Computed values

Task: estimate the r²SCAN result for Cs2Na3WAs3Se (space group P21/c, no. 14).
Answer: volume 32.7 Å³/atom

Q: What does r²SCAN give for Sc7Ga(AsO4)8 (space group Fmm2) (no spin)?
A: The volume is 11.4 Å³/atom.

Task: estimate the r2SCAN+rVV10 result for Ga4SbAsP2 (space group Pmn21, no. 31).
Answer: volume 22.6 Å³/atom

Q: What does r²SCAN give for calcium hafnium zirconium nitride (CaHf2ZrN4) (space group P21/m, no. 11)?
A: The volume is 12.3 Å³/atom.

Task: estimate the r2SCAN+rVV10 result for Pb21CoV7O32(PO4)6 (space group R3, no. 146).
Answer: volume 14.2 Å³/atom

In experiments on Sn4As3 (R-3m), the volume is 24.76 Å³/atom (diffraction).
Task: estimate the r2SCAN+rVV10 result for tin arsenide (Sn4As3) (space group R-3m, no. 166).
Answer: volume 24.9 Å³/atom

Q: What does r²SCAN give for K2HfGeO5 (space group P4/nmm, no. 129)?
A: The volume is 15.8 Å³/atom.

Q: What does r²SCAN give for copper platinum oxide (CuPt3O4) (space group Pm-3n, no. 223)?
A: The volume is 11.5 Å³/atom.

Task: estimate the r2SCAN+rVV10 result for indium nitride (In4N3) (space group I-4m2, no. 119).
Answer: volume 17.2 Å³/atom

Task: estimate the r²SCAN result for LaIrS (space group P213).
Answer: volume 20.7 Å³/atom

Task: estimate the r2SCANh result for strontium bismuth oxide (Sr8Bi12O25) (space group Pmm2, no. 25).
Answer: volume 18.2 Å³/atom

Task: estimate the r²SCAN result for Ba3PON3 (space group P213, no. 198).
Answer: volume 18.2 Å³/atom